cobalt (space group No. 223) was studied in EAM (force field), where its cell volume per atom equals 11.8 Å3/atom. As measured, Co (Fm-3m) has a volume of 11.13 Å³/atom (diffraction).

Within BEEF-vdW, Ca₃PBrCl₂ (space group No. 123) is found to have a heat of formation of -2.08 eV atom⁻¹.